Computed values

| crystal | space group | functional | volume [Å³ per atom] | measured |
|---|---|---|---|---|
| Nb5Ir13Pd2 | I4/mmm | r2SCAN | 14.9 | - |
| D019 Fe3Ga | P63/mmc | r2SCAN | 12.2 | Fe3Ga (Pm-3m): volume = 12.67 Å³/atom (diffraction) |
| MgGe2F6 | C2/c | PBE | 21.2 | - |
| Zr6Co22Al | Fm-3m | r2SCAN | 13.2 | - |